Calculated properties

Ir9O (Cmcm) | DFT (r2SCAN) | volume: 14.2 Å³/atom
Na3CoAu2Sn3 (#189) | r2SCAN+rVV10 | volume: 20.3 Å³/atom
In3B7N10 (P-6) | DFT (r2SCAN) | volume: 11.7 Å³/atom
K2S3O6 (#62) | DFT (r2SCAN) | volume: 17.5 Å³/atom; vs experiment: volume 17.43 Å³/atom (diffraction)
CaTiTeO6 (#14) | DFT (r2SCAN) | volume: 12.1 Å³/atom
CoCuGa2Ge (P3m1) | DFT (r2SCAN) | volume: 14.1 Å³/atom
Cu2AlBS4 (I-4) | hybrid DFT (HSE06) | volume: 16.4 Å³/atom
HfZrAuGe3Te (#129), nonmagnetic calculation | r2SCAN+rVV10 | volume: 19.3 Å³/atom
ThO(CO3) (#51) | r2SCAN+rVV10 | volume: 17.0 Å³/atom
Cs2Ba2HfNb2O10 (#42) | DFT (r2SCAN) | volume: 16.2 Å³/atom
NaCaTa2N4 (#166) | DFT-PBEsol | volume: 11.8 Å³/atom
BiSn5Se6 (#11) | rev-vdW-DF2 | volume: 27.2 Å³/atom
ThP2O7 (P21) | DFT (r2SCAN) | volume: 17.9 Å³/atom
Ni13FeO14 (#2) | r2SCAN+U | volume: 9.2 Å³/atom
LiMg3VSi3P8 (#81) | DFT (r2SCAN) | volume: 20.8 Å³/atom
(NH4)8MnO4(IO4)7 (#81) | HSE06+D3 | volume: 11.1 Å³/atom